Computed values

Calculations on a neutral Mn vacancy (V_Mn) in hexagonal MnB₂ (manganese boride) [P6/mmm] (24 atoms per supercell) with r²SCAN yield a N(E) within ~0.4 eV of E_F of 0.219 states/eV per atom, a spin polarization ratio near the Fermi energy of 19.31 %, a M_tot per cell of 3.854 Bohr magnetons and a maximum local spin moment of 2.928 Bohr magnetons.

With r²SCAN+SOC, we obtain for trigonal Mg₂S₃SeZn₂ [P3m1] (remark: doubtful: it includes the strain energy of another functional's geometry) a heat of formation of -1.3 eV per atom.

Calculations on a neutral C vacancy (site 3 of 3) in Si6C5Ge [R3] (24-atom cell, from the pure elements) with PET-OMat-S (machine-learned potential) yield a formation energy of 2.9 eV.

With revPBE, we obtain for hexagonal intermetallic RuIr(112̄0) surface [P6̄m2] (9.5 Å thick) (remark: doubtful: it includes the strain energy of another functional's geometry) a surface energy γ of 3.1 J m-2.

Calculations on Pb substituting for Sb (site 3 of 3) in BiSb3S2Te4 [Cm] (1 in 9) with vdW-DF-cx (remark: doubtful: it includes the strain energy of another functional's geometry) yield a substitution energy of -0.6 eV.

Calculations on orthorhombic As₂B₃N [Cmc2₁] with GGA-PBEsol yield a CBM effective mass of 0.36 m₀.

Calculations on rock salt BaTe(110) surface [Fm3̄m] (4.9 Å thick) with HSE yield a theoretical smallest direct gap of 3.154 eV.

Calculations on tetragonal BaSrHf₂O₆ (barium strontium hafnium oxide) [P4/mmm] with GGA-PBE yield a cell length a of 4.166 Å, a unit-cell parameter c of 8.330 Å, a density ρ of 7.787 g/cm³, a mean NN distance of 2.247 Å and an average distance from Sr to its 12 nearest neighbors of 2.922 Å.

Calculations on the (010) surface of TaNbAsP [Imm2] (6.8 Å film) with GGA-PBEsol yield a N(E) within ~0.2 eV of E_F of 0.659 states/eV per atom.

With PBE+D3(BJ), we obtain for the (110) face of cubic LiAgTe (lithium silver telluride) [F4̄3m] (11.5 Å thick) an IP of 4.4 eV.

Calculations on a Pb atom occupying a Bi lattice site (Pb_Bi) in hexagonal AsBiNi₂ [P6̄m2] (1/8 substitution) with GGA-PBEsol yield a substitution energy of 0.1 eV.

With GGA-PBE, we obtain for the (110) surface of HfSiO4 [I41/amd] (4.6 Å film) an IP of 7.8 eV.

Calculations on a (110)-oriented film of MgO (magnesium oxide) (approximately 10 Å thick) with HSE06@PBE yield a theoretical smallest direct gap of 3.679 eV.

Calculations on an As atom occupying a Se lattice site (As_Se) in trigonal Mg₆S₅Se [P3m1] (1/4 substitution) with SevenNet-l3i5+D3(BJ) (machine-learned potential) yield a substitution energy of 2.2 eV.

With GGA-PBEsol, we obtain for a H atom occupying an O lattice site (H_O) in β-cristobalite O₂Si [I4̄2d] (1/16 substitution) a substitution energy of 6.8 eV.

With LDA, we obtain for a Sc atom occupying a Ti lattice site (Sc_Ti) in trigonal MoS₂Te₂Ti [P3m1] (1/4 substitution) (remark: doubtful: it includes the strain energy of another functional's geometry) a substitution energy of -0.5 eV.

Calculations on a neutral Ni vacancy (V_Ni) in hexagonal CsF₃Ni [P6₃/mmc] (30 atoms per supercell) with GGA-PBE yield a theoretical largest gap near E_F of 1.497 eV and a theoretical ε(lowest unoccupied) − ε(highest occupied) of 0.130 eV.

Calculations on a nanosheet of CdCl₂ (cadmium chloride) with TPSS yield an electron affinity of 3.8 eV.

Calculations on a neutral Ag-on-Ir antisite (next to 2 Ag, 2 Ir, 4 Mo and 4 W) in W4Mo2Ir3Ag3 [Pm] (24-atom cell) with GGA-PBEsol yield a N(E) within ~0.4 eV of E_F of 0.647 states/eV per atom.

With HSE, we obtain for trigonal BaO₆Sb₂ [P3̄1m] a theoretical largest gap near E_F of 4.476 eV and a theoretical ε(lowest unoccupied) − ε(highest occupied) of 4.476 eV.

Calculations on a F atom occupying an O lattice site (F_O) (next to 1 Cd, 2 Mg and 1 Zn) in monoclinic MgCdZn₂O₄ (magnesium cadmium zinc oxide) [Pm] (with 25% fluorine) with revPBE yield a theoretical ε(lowest unoccupied) − ε(highest occupied) of 0.000 eV.

Calculations on hexagonal AsBa₂CSc(112̄0) surface [P6̄m2] (6.3 Å thick) with GGA-PBE yield a mean NN distance of 2.731 Å, a slab thickness between the outermost nuclei of 4.983 Å and a minimum distance between any two atoms of 2.078 Å.

With GGA-PBE, we obtain for trigonal CeAgZnAs₂ (cerium silver zinc arsenide) [P3m1] a maximum local spin moment of 0.895 Bohr magnetons.

Calculations on Sr2Ge [Pnma] with GGA-PBEsol yield a volume per atom of 33 A^3/atom. Experiment gives it a volume of 33.67 Å³/atom (diffraction).

With GGA-PBEsol, we obtain for β-Sn [I4₁/amd] a N(E) within ~0.4 eV of E_F of 0.470 states/eV per atom.

Calculations on 2H-BaMnO₃ [P6₃/mmc] with HSE (remark: not the ground state) yield a theoretical bandgap of 2.7 eV.

Calculations on a nanosheet of trigonal InGaS₂ (indium gallium sulfide) [P3̄m1] (N = 3 layers) with HSEsol yield a theoretical bandgap of 2.2 eV.

Calculations on cubic Ta [Im3̄m] with GGA-PBE yield a volume per atom of 18 A^3/atom. Experiment gives Ta (Im-3m) a volume of 18.06 Å³/atom (diffraction).

With PET-OMat-S+D3(BJ) (machine-learned potential), we obtain for trigonal Sc₆In₂GaN₉ (scandium indium gallium nitride) [P3̄1m] a G_H of 118.9 GPa, a Young's modulus (Voigt–Reuss–Hill average) of 297.1 GPa, a highest zone-center phonon frequency of the computed cell of 635.4 1/cm, an E_mix (ref. Sc₂GaN₃ and Sc₂InN₃, both P3̄m1) of 10.67 meV per atom, a VRH Poisson's ratio of 0.250 and an isotropic aggregate V_P of 7.953 km s⁻¹.

With PBE+D3(BJ), we obtain for a neutral Mo vacancy in MoNbS4 [P-6m2] (24-atom cell) an average outward displacement of the defect's nearest neighbors of 0.041 Å and a largest displacement of a host atom of 0.058 Å.

With GGA-PBE, we obtain for the (110) surface of rock-salt BaS [Fm-3m] (20.2 Å film) an IP of 3.8 eV. As measured, BaS (cubic, Fm-3m) has an ionisation energy of 4.9 eV (298 K, photoelectric threshold).

Calculations on the (11-20) surface of Ge4SiC3 [P3m1] (8.4 Å film) with GGA-PBE yield a surface energy γ of 0.7 J m-2.